compound  symmetry  case  method  result  expt.
cubic MgPt  P213, #198  compare: structure  RPBE  volume in RPBE 16.95 Å³ per atom; formation energy in RPBE -0.700 eV per atom  formation enthalpy -157 kJ/mol, or -0.816 eV per atom (give or take 0.022, at 298 K, by solution calorimetry)
trigonal ordered CuTe0.25S0.75  P-3m1, #164  -  r²SCAN+rVV10  formation energy -0.2 eV/atom  -